Simulation summary

Li2ZrWO6 (space group R3, No. 146), molybdenum atom occupying a tungsten lattice site, 1 out of 4
functional: HSE06@PBE
calculated maximum gap around the Fermi energy: 4.681 eV
calculated energy separation between the highest filled and lowest empty states: 4.681 eV

GeSi5 (space group P-1, No. 2), neutral silicon vacancy (site 5 of 5), cell size N_atoms = 24
functional: r²SCAN
remark: doubtful: the cell, or its vacuum, may be too small for this result
calculated maximum gap around the Fermi energy: 0.543 eV
calculated energy separation between the highest filled and lowest empty states: 0.543 eV

β-InSe (space group P63/mmc)
functional: GGA-PBE
calculated maximum gap around the Fermi energy: 0.367 eV
calculated energy separation between the highest filled and lowest empty states: 0.367 eV
observed: band gap = 1.27 eV (300 K, optical absorption)

Mg6ZnO7 (space group C2/m, No. 12), antimony atom occupying a magnesium lattice site (site 3 of 3), 1 out of 18
functional: HSE
calculated maximum gap around the Fermi energy: 1.948 eV
calculated energy separation between the highest filled and lowest empty states: 1.182 eV
total magnetization of the cell: 1 Bohr magnetons
maximum spin magnetic moment on a single atom: 0.233 Bohr magnetons

ScBi2FeO6 (space group R3), Pb substituting for Bi (site 1 of 2), 1 in 6
functional: DFT-LDA
calculated maximum gap around the Fermi energy: 0.597 eV
calculated energy separation between the highest filled and lowest empty states: 0.000 eV

SnSi4C5 (space group Cm)
functional: DFT-LDA
calculated maximum gap around the Fermi energy: 1.036 eV
calculated energy separation between the highest filled and lowest empty states: 1.036 eV

HfZrO4 (space group Pmn21, No. 31)
functional: GGA-PBEsol
calculated maximum gap around the Fermi energy: 3.743 eV
calculated energy separation between the highest filled and lowest empty states: 3.743 eV

TiGeO4 (space group P-421m, No. 113), neutral germanium vacancy, cell size N_atoms = 24
functional: LAK
calculated maximum gap around the Fermi energy: 1.463 eV
calculated energy separation between the highest filled and lowest empty states: 0.156 eV

AgP2 (space group P21/c, No. 14), neutral phosphorus vacancy (5-fold site), cell size N_atoms = 24
functional: GGA-PBE
remark: doubtful: the moment doesn't fit the electron count, so bands are partly filled on this k-mesh
calculated maximum gap around the Fermi energy: 0.356 eV
calculated energy separation between the highest filled and lowest empty states: 0.000 eV

vacancy-ordered double perovskite Rb2TeBr6, potassium atom occupying a rubidium lattice site, 1 out of 8
functional: HSE06@PBE
calculated maximum gap around the Fermi energy: 2.654 eV
calculated energy separation between the highest filled and lowest empty states: 2.654 eV
observed: undoped Rb2TeBr6 (Fm-3m): optical gap = 2.19 eV (optical)

rutile-type ZrO2 (space group P42/mnm, No. 136), hafnium atom occupying a zirconium lattice site, 1 out of 8
functional: GGA-PBEsol
calculated maximum gap around the Fermi energy: 3.624 eV
calculated energy separation between the highest filled and lowest empty states: 3.624 eV
observed: undoped ZrO2 (phase not stated): band gap = 5.8 eV (indirect)

Mo4S5Se3 (space group P3m1, No. 156), neutral selenium vacancy (site 2 of 3), cell size N_atoms = 36
functional: PBE+D3(BJ)
calculated maximum gap around the Fermi energy: 0.251 eV
calculated energy separation between the highest filled and lowest empty states: 0.000 eV

cubic BaZrO3, neutral barium vacancy, cell size N_atoms = 40
functional: HSE
calculated maximum gap around the Fermi energy: 4.087 eV
calculated energy separation between the highest filled and lowest empty states: 0.000 eV
maximum spin magnetic moment on a single atom: 0.116 Bohr magnetons
observed: undoped BaZrO3 (cubic perovskite, Pm-3m): band gap = 4.76 eV (UV-visible transmittance)

Zn6S5Se (space group Cm, No. 8)
functional: HSE06@PBE
calculated maximum gap around the Fermi energy: 2.789 eV
calculated energy separation between the highest filled and lowest empty states: 2.789 eV

Hf2PtNiGe2 (space group R3m, No. 160)
functional: GGA-PBEsol
calculated maximum gap around the Fermi energy: 0.765 eV
calculated energy separation between the highest filled and lowest empty states: 0.765 eV

BaSi6N8 (space group Imm2, No. 44), carbon atom occupying a nitrogen lattice site (site 1 of 3), dopant: C, 12.5%
functional: PBEsol+D3
calculated maximum gap around the Fermi energy: 2.371 eV
calculated energy separation between the highest filled and lowest empty states: 0.000 eV

Ga2AlSb3 (space group P3m1)
functional: r²SCAN
calculated maximum gap around the Fermi energy: 0.696 eV
calculated energy separation between the highest filled and lowest empty states: 0.696 eV

In2AlP2As (space group Imm2, No. 44), neutral aluminum vacancy, cell size N_atoms = 30
functional: GGA-PBE
calculated maximum gap around the Fermi energy: 0.750 eV
calculated energy separation between the highest filled and lowest empty states: 0.000 eV

CdSbS2Cl (space group Pnma, No. 62), selenium atom occupying a chlorine lattice site, dopant: Se, 25%
functional: HSE06+D3(BJ)
calculated maximum gap around the Fermi energy: 1.413 eV
calculated energy separation between the highest filled and lowest empty states: 0.000 eV
total magnetization of the cell: 1 Bohr magnetons
maximum spin magnetic moment on a single atom: 0.540 Bohr magnetons

ZrTiO4 (space group I-4m2, No. 119), palladium atom occupying a titanium lattice site, dopant: Pd, 20%
functional: optB88-vdW
calculated maximum gap around the Fermi energy: 1.245 eV
calculated energy separation between the highest filled and lowest empty states: 1.245 eV
observed: undoped ZrTiO4 (alloy, Pbcn): band gap = 3.65 eV (diffuse reflectance at room temperature)

SiGe5N8 (space group Pm, No. 6)
functional: GGA-PBEsol
calculated maximum gap around the Fermi energy: 2.471 eV
calculated energy separation between the highest filled and lowest empty states: 2.471 eV

TiSi3O8 (space group C2/m, No. 12), neutral oxygen vacancy (site 3 of 3), cell size N_atoms = 36
functional: GGA-PBEsol
calculated maximum gap around the Fermi energy: 1.973 eV
calculated energy separation between the highest filled and lowest empty states: 0.000 eV

Ga2AlN3 (space group Cmc21, No. 36), neutral nitrogen vacancy (site 2 of 3), cell size N_atoms = 24
functional: HSE
calculated maximum gap around the Fermi energy: 2.202 eV
calculated energy separation between the highest filled and lowest empty states: 0.000 eV
observed: Ga2AlN3 (alloy, P63mc): band gap = 4.09 eV (film, photoluminescence peak)

Bi4Se3Te3 (space group Cm, No. 8), neutral tellurium vacancy (site 1 of 3), cell size N_atoms = 30
functional: HSEsol
calculated maximum gap around the Fermi energy: 0.418 eV
calculated energy separation between the highest filled and lowest empty states: 0.418 eV

W4S7Te (space group P3m1, No. 156), molybdenum atom occupying a tungsten lattice site (site 4 of 4), 1 out of 12
functional: PBE0@PBE
calculated maximum gap around the Fermi energy: 1.510 eV
calculated energy separation between the highest filled and lowest empty states: 1.510 eV

GaAlN2 (space group R3m, No. 160)
functional: LAK
calculated maximum gap around the Fermi energy: 3.641 eV
calculated energy separation between the highest filled and lowest empty states: 3.641 eV

SbSBr (space group Pnma, No. 62)
functional: HSE06@PBE
calculated maximum gap around the Fermi energy: 2.323 eV
calculated energy separation between the highest filled and lowest empty states: 2.323 eV
observed: band gap = 2.2 eV

ScGa4Al3N8 (space group Pm), neutral N vacancy (site 1 of 8), 32-atom cell
functional: DFT-LDA
remark: doubtful: the moment doesn't fit the electron count, so bands are partly filled on this k-mesh
calculated maximum gap around the Fermi energy: 1.071 eV
calculated energy separation between the highest filled and lowest empty states: 0.000 eV

β-BiI (space group C2/m), Te substituting for I (site 1 of 2), 12.5% Te
functional: PBE+D3(BJ)
calculated maximum gap around the Fermi energy: 0.320 eV
calculated energy separation between the highest filled and lowest empty states: 0.000 eV
observed: undoped BiI (C2/m): band gap = 0.09 eV (ARPES)

GaAlAs2 (space group P1), neutral Li interstitial, 36-atom cell
functional: GGA-PBE
calculated maximum gap around the Fermi energy: 1.045 eV
calculated energy separation between the highest filled and lowest empty states: 0.000 eV

PdSeO3, freestanding sheet
functional: HSE
calculated maximum gap around the Fermi energy: 2.935 eV
calculated energy separation between the highest filled and lowest empty states: 2.935 eV

rock-salt BaSe, neutral oxygen in an interstitial position, cell size N_atoms = 32
functional: HSE03
calculated maximum gap around the Fermi energy: 2.626 eV
calculated energy separation between the highest filled and lowest empty states: 2.626 eV
observed: undoped BaSe (NaCl structure, Fm-3m): band gap = 3.42 eV (2 K, indirect, X-Gamma)